Calculations on MgMoIr2 in P4/mmm, no. 123 with GGA-PBEsol yield a volume of 14.8 Å³/atom.
With rVV10, we obtain for thallium tin triiodide in R-3, no. 148 a hole conductivity effective mass (directional harmonic mean) of 0.459 m_e, a VRH shear modulus G of 1.51 GPa, a VRH-averaged elastic modulus E of 4.41 GPa, an elastic constant C11 of 19.58 GPa and an elastic constant C12 of 17.61 GPa.
Calculations on AgCd2GaTe4 in Pmn21, no. 31 with r²SCAN yield a ρ_calc of 5.745 g cm⁻³, an average nearest-neighbor distance of 2.704 angstrom, a unit-cell parameter a of 9.086 angstrom, a b-axis lattice constant of 7.800 angstrom, a c lattice constant of 7.446 angstrom and an avg. NN distance at the Te site (4 neighbors) of 2.780 angstrom.
Calculations on Rb3ClBr2 in P-3m1, no. 164 with vdW-DF3-opt2 yield a lowest q = 0 optical phonon frequency ν_opt (minus sign if imaginary) of 51.66 cm-1.
With GGA-PBEsol, we obtain for Cd6S3Se2Te in R3m (remark: without LO-TO splitting) a highest phonon wavenumber at q = 0 (without LO–TO splitting) of 288 cm-1.
With r²SCAN, we obtain for tantalum diphosphide in P6/mmm, no. 191 a volume of 14.6 Å³/atom.
Calculations on Ag3CuAu2Sn2 in Amm2 with rev-vdW-DF2 (remark: doubtful: it includes the strain energy of another functional's geometry) yield an E_form of -0.03 eV atom⁻¹.
Calculations on chalcopyrite CdSnAs2 in I-42d (+1% uniaxial strain along [110]) with GGA-PBEsol yield a volume of 28.1 Å³/atom.
With WC, we obtain for SrInP in P3m1, no. 156 (on the lattice of SrInAs) a calculated min. direct gap of 0.802 eV.
With WC, we obtain for Ag3CuAl2 in Pm a DOS within ~0.2 eV of E_F of 0.249 states/eV per atom.
Calculations on LaSbAs2O8 in I-4 with mBJ yield a hole conductivity effective mass (directional harmonic mean) of 1.201 m_e.
Calculations on LaAu4In in F-43m, no. 216 with MACE-MPA-0 (machine-learned potential) yield a volume of 21.7 Å³/atom.
Calculations on BaCa4O5 in C2/m with LDA yield an E_form of -3.17 eV atom⁻¹.
With HSE, we obtain for AgAsO2 in P21/m a calculated E_gap of 3.13 eV.
Calculations on C54 titanium digermanide in Fddd, no. 70 (-1% biaxial strain in the (001) plane) with PET-MAD-S 1.6 (machine-learned potential) yield a volume of 15.7 Å³/atom. Measurements on unstrained TiGe2 (Fddd) find a volume of 15.97 Å³/atom (diffraction).
With GGA-PBEsol, we obtain for GaP2 in Pa-3, no. 205 a volume of 17.4 Å³/atom.
With rev-vdW-DF2, we obtain for Sb4Se4TeS in P2/m (-1.5% biaxial strain in the (001) plane) (remark: without LO-TO splitting) a highest phonon wavenumber at q = 0 (without LO–TO splitting) of 202 cm-1.
Calculations on B20 RuGe in P213, no. 198 (-3% uniaxial strain along [001]) with LDA (remark: without LO-TO splitting) yield a highest phonon wavenumber at q = 0 (without LO–TO splitting) of 311 cm-1.
With r2SCAN+rVV10, we obtain for Ba2SnO4 in Pbam a calculated E_gap of 2.61 eV.
With HSE, we obtain for ordered Cs0.5Rb0.5Te in Pmc21, no. 26 (remark: doubtful: it includes the strain energy of another functional's geometry) a formation energy referenced to the Pbam phases of CsTe and RbTe of 5.258 meV atom⁻¹.
With GGA-PBEsol, we obtain for Ba2SrCaTe4 in P2/m, no. 10 (remark: without LO-TO splitting) a highest phonon wavenumber at q = 0 (without LO–TO splitting) of 166 cm-1.
Calculations on Ga5Al3TeSe7 in P3m1, no. 156 with HSE06+D3(BJ) yield a calculated E_gap of 1.03 eV.
Calculations on RaSrO2 in R-3m, no. 166 with HSE yield a calculated E_gap of 3.86 eV.
Calculations on MgBe3C8 in Immm with HSE yield a calculated E_gap of 2.86 eV.